DFT results

Formula  Symmetry  Case  measured  Method  Remark  VBM depth below vacuum [eV]
CsLiSnCl6 (11-20) surface  P312  13.0 Å thick layer  -  DFT (PBEsol)  -  6.43
ScCrO3  Pnma  (001) surface, 10.0 Å film  -  HISS  not the ground state  6.91
Ni2Ge3O8 (100) surface  C2/m  4.7 Å thick layer  -  HSE06 hybrid DFT  -  6.93
SnGe2  I-4m2  (100) surface, 4.2 Å film, hydrogen-capped  -  HSE12+SOC  doubtful: this k-mesh is coarse for a metal  5.26
Li6S2Se (101) surface  I4/mmm  7.9 Å thick layer  -  vdW-DF  -  5.13
MgC2 (110) surface  P4_2/mnm  13.9 Å thick layer  -  DFT-LDA  -  6.58
Cu2GeS3 (100) surface  Imm2  5.6 Å thick layer  -  r2SCAN+SOC  -  5.17
ScAgP2Se6  -  Te incorporated on the Se sublattice in a sheet, 1-in-18 replacement  -  DFT (PBEsol)  -  5.53
MgBi2O6  P42/mnm  (001) surface, 14.7 Å film  -  PBEsol+D3(BJ)  -  6.58
CaMnF6 (001) surface  Fm-3m  8.1 Å thick layer  -  DFT (PBEsol)  -  8.12
Al2O3  P21/c  (001) surface, 7.5 Å film  -  HSE12s  -  8.13
HfSnGe2O8  Cmmm  (010) surface, 9.9 Å film  -  r2SCAN+rVV10  -  7.37
In2Ga2BAs5 (11-20) surface  R3m  8.0 Å thick layer  -  DFT (PBEsol)  -  4.90
InMnI3  -  (110) film, about 8 Å thick (on the ordered crystal's own axes)  -  DFT-LDA  not the ground state  5.71
SrYSe2F (101) surface  P4/nmm  7.8 Å thick layer  -  r2SCAN+D3(BJ)-ATM  -  4.20
Sr2NbN3 (001) surface  C2/c  12.5 Å thick layer  -  TASK  -  3.74
LiFeCl4 (100) surface  I-4  11.1 Å thick layer  -  SCAN+rVV10  -  8.17
RhTeBr  P3m1  free-standing 2D crystal, 2 ML  -  HISS  doubtful  5.72
ScNbO4 (010) surface  C2/c  15.7 Å thick layer  -  WC  doubtful: the cells may differ in a second way, such as a distortion that only some of them made, so their differences needn't come from the stated change  6.62
Sr2SiF8  C2/m  (001) surface, 13.1 Å film  -  WC  -  6.25
InGaAl3Sb5 (010) surface  Cm  8.8 Å thick layer  -  HSE06 hybrid DFT  -  5.15
Cs2CuMnCl6 (100) surface  I4/mmm  3.6 Å thick layer  -  HSE06 hybrid DFT  -  7.10
NaBaAgSnSe4 (100) surface  I-4  14.8 Å thick layer  -  optB88-vdW  -  5.63
Sr2GeO4 (010) surface  Fddd  7.8 Å thick layer  -  r2SCAN meta-GGA  -  5.56
GeS (11-20) surface  R3m  9.4 Å thick layer  GeS (orthorhombic (GeS-type, Pnma)): ionisation energy = 5.7 eV (photoemission)  DFT-LDA  -  4.88
SnGe2Si2  C2/m  (110) surface, 8.0 Å film, hydrogen-capped  -  HSE03  -  5.10
Ca2MgAsSb (100) surface  Cmc2_1  6.6 Å thick layer  -  DFT (PBEsol)  -  3.90
SrIn2SnO6  -  (11-20) film, about 11 Å thick (on the ordered crystal's own axes), with Se for the outermost O  -  DFT (PBEsol)  -  6.26
SrZnBiH (11-20) surface  P3m1  11.2 Å thick layer  -  r2SCAN+D4  -  4.35
CdHg2STe2 (100) surface  Imm2  8.9 Å thick layer  -  DFT (PBEsol)  -  5.09
Cd5SSeTe3 (010) surface  Cm  8.9 Å thick layer  -  HSE06 hybrid DFT  -  6.03
Hf2TiSiC4  P3m1  (11-20) surface, 6.8 Å film  -  optB88-vdW  -  3.42